Compound & Symmetry & Case & expt. & Method & Remark & Result \\
\hline
calcite-type CdCO3 & - & - & a = 4.92, c = 16.296 Å (X-ray powder diffraction) & LDA & - & lattice constant a 4.900 Å; lattice constant c 15.740 Å \\
matlockite-type SrClF & No. 129 & - & a = 4.126, c = 6.958 Å & PBE+D3 & - & lattice constant a 4.120 Å; lattice constant c 6.977 Å \\
stibnite Sb2S3 & - & - & band gap = 1.72 eV (stibnite) & r2SCAN0 & - & computed band gap 2.70 eV \\
AlN & - & - & C33 = 390 GPa, C44 = 118 GPa, C66 = 135 GPa (wurtzite, 300 K, from (C11-C12)/2) & vdW-DF3-opt2 & - & elastic constant C33 362 GPa; elastic constant C44 113 GPa; elastic constant C66 125 GPa \\
tetragonal LiYF4 & No. 88 & - & shear modulus = 32 GPa, Young's modulus = 75 GPa, Poisson's ratio = 0.33 (tetragonal), C11 = 121 GPa (single crystal), C12 = 60.9 GPa (ultrasonic), C13 = 52.6 GPa (ultrasonic) & PBE+D3 & - & isotropic shear modulus 32.9 GPa; isotropic Young's modulus 87.1 GPa; isotropic Poisson's ratio 0.325; elastic constant C11 122 GPa; elastic constant C12 53.7 GPa; elastic constant C13 60.6 GPa \\
PbO-type FeSe & - & - & - & OFR2 & - & spin moment of Fe 2.56 μB \\
Mn7SiO12 & I41/acd & - & - & BLYP & - & spin moment of Mn 3.83 μB \\
TbInO3 & P63cm & - & - & vdW-DF3-opt2 & - & formation energy -2.76 eV per atom \\
cubic spinel CdCr2O4 & - & - & - & vdW-DF2 & in its own antiferromagnetic order & net magnetic moment 0.00 μB per atom \\
Pb7O4(BO3)Br3 & C2/c & on the r2SCAN structure & - & G0W0@r2SCAN & - & computed least direct gap 3.36 eV \\
CuAu-type NbIr & - & - & bulk modulus = 301 GPa (CuAu type) & PBE0 & - & bulk modulus 291 GPa \\
perovskite KNiF3 & Pm-3m & - & - & revPBE+D3 & - & volume 13.4 Å³ per atom \\
orthorhombic YbCl2 & No. 61 & - & a = 6.7, b = 13.18, c = 6.96 Å (diffraction, on the paper's own axes) & PBE & - & lattice constant a 6.732 Å; lattice constant b 13.221 Å; lattice constant c 6.946 Å \\
alpha-Sn & Fd-3m & - & C44 = 36.2 GPa (semiconducting form) & optB88-vdW & - & elastic constant C33 55.0 GPa; elastic constant C44 25.0 GPa; elastic constant C66 25.0 GPa \\
monoclinic Tl3CuNb2Se12 & No. 14 & - & - & rVV10 & - & formation energy -0.42 eV per atom \\
triclinic NaYbP2S6 & No. 2 & - & - & rev-vdW-DF2 & - & formation energy -0.85 eV per atom \\
orthorhombic CaTa2O6 & No. 62 & - & - & HSEsol & - & formation energy -3.19 eV per atom \\
trigonal EuZn2P2 & No. 164 & - & - & HSE06+D3 & - & spin moment of Eu 6.87 μB \\
CsCl-type LaAg & Pm-3m & - & C11 = 60.3 GPa (270 K, elastic constant measurement), C12 = 43.2 GPa (270 K, elastic constant measurement) & r2SCAN+D4 & - & isotropic shear modulus 18.3 GPa; isotropic Young's modulus 49.6 GPa; isotropic Poisson's ratio 0.354; elastic constant C11 73.9 GPa; elastic constant C12 48.0 GPa; elastic constant C13 48.0 GPa \\
CaGa2O4 & Pna21 & - & CaGa2O4 (phase not stated): static permittivity = 10.6 (ceramic, at microwave frequency, sintered at 1275 C) & r2SCAN & - & static dielectric constant 11.6 \\
C15 LaRh2 & Fd-3m & - & a = 7.646 Å (C15, X-ray diffraction) & PBE & - & lattice constant a 7.698 Å \\
demicheleite-(I) (BiSI) & - & geometry: r2SCAN-rVV10 & optical gap = 1.64 eV (optical absorption) & G0W0@r2SCAN & - & computed band gap 2.73 eV \\
CuSiO3·H2O dioptase & - & - & band gap = 3.8 eV (rhombohedral dioptase, hexahydrate, powder, 300 K, UV-VIS reflectance) & vdW-DF3-opt2 & - & computed band gap 0.75 eV \\
ScAlO3 perovskite & Pnma & - & volume = 9.30 Å³/atom (283 K, diffraction) & AM05 & - & volume 9.3 Å³ per atom \\
FeB-type YPt & - & - & formation enthalpy = -208 kJ/mol (powder, direct synthesis calorimetry at 1473 K) & vdW-DF2 & - & formation energy -1.46 eV per atom \\
olivine-type BeAl2O4 & - & r2SCAN-optimized structure & band gap = 9.0 eV (chrysoberyl, single crystal) & LC-ωPBE & - & computed band gap 14.12 eV \\
face-centered cubic Pb & - & - & bulk modulus = 43 GPa (fcc) & optB88-vdW & - & bulk modulus 42 GPa \\
ZrS3 & P21/m & - & a = 5.111, b = 3.618, c = 8.973 Å (powder XRD at room temperature, on the paper's own axes) & PBE & - & lattice constant a 5.194 Å; lattice constant b 3.650 Å; lattice constant c 9.900 Å; cell angle β 95.23 degrees \\
ferberite (FeWO4) & No. 13 & - & a = 4.742, b = 5.716, c = 4.971 Å (single crystal, 300 K, single-crystal XRD, on the paper's own axes) & AM05 & - & lattice constant a 4.657 Å; lattice constant b 5.655 Å; lattice constant c 4.916 Å; cell angle β 89.39 degrees \\
elpasolite Cs2AgBiBr6 & - & - & - & r2SCANh & - & volume 36.4 Å³ per atom \\
tetragonal CeVO4 & No. 141 & - & - & HSE06+D3 & - & elastic constant C33 317 GPa; elastic constant C44 40.5 GPa; elastic constant C66 7.4 GPa \\
TiOCl & Pmmn & - & bulk modulus = 31 GPa (orthorhombic layered oxyhalide, ambient-pressure phase, 300 K, synchrotron x-ray powder diffraction) & rev-vdW-DF2 & - & bulk modulus 40 GPa \\